Within PET-OMat-S (machine-learned potential), SnHfO₄ (space group Cmmm) is found to have a cell volume per atom of 12.7 Å^3/atom.
CdHgTe₂ (space group Fdd2) was studied in PBEsol, where its cell volume per atom equals 34.4 Å^3/atom.
HfCdO₃ (space group Cm) was studied in MACE-MPA-0 (machine-learned potential), where its cell volume per atom equals 12.9 Å^3/atom.
Ga₅InN₆ (space group P31m) was studied in PET-OMat-S (machine-learned potential), where its cell volume per atom equals 12.4 Å^3/atom.
Ti₂Zr₃C₅ (space group C2/m) was studied in PET-OMAD-S (machine-learned potential), where its cell volume per atom equals 11.6 Å^3/atom.
ZrBr₄ (space group P2/c) was studied in PET-OMAD-S+D3(BJ) (machine-learned potential), where its cell volume per atom equals 29.5 Å^3/atom.
Co₂RuV₃Si₃ (space group Imm2) was studied in PBEsol, where its cell volume per atom equals 13.9 Å^3/atom.
Within PBE, MgSiO₃ (space group C2/m) is found to have a cell volume per atom of 10.4 Å^3/atom. Measurements on MgSiO3 (Pbca) find a volume of 10.42 Å³/atom (diffraction).
Mg6SiGe2 (space group Immm) was studied in PET-OMat-S (machine-learned potential), where its cell volume per atom equals 21.8 Å^3/atom.
orthorhombic Sb₂Se₃ (space group Pnma) was studied in r2SCAN+D3(BJ), where its cell volume per atom equals 27.6 Å^3/atom. In the lab, it shows a volume of 26.92 Å³/atom (diffraction).
cubic SnBaO₃ was studied in vdW-DF2, where its cell volume per atom equals 16.0 Å^3/atom. As measured, it has a volume of 13.87 Å³/atom (diffraction).
Within LDA, GaIn₃N₄ (space group Cm) is found to have a cell volume per atom of 14.2 Å^3/atom.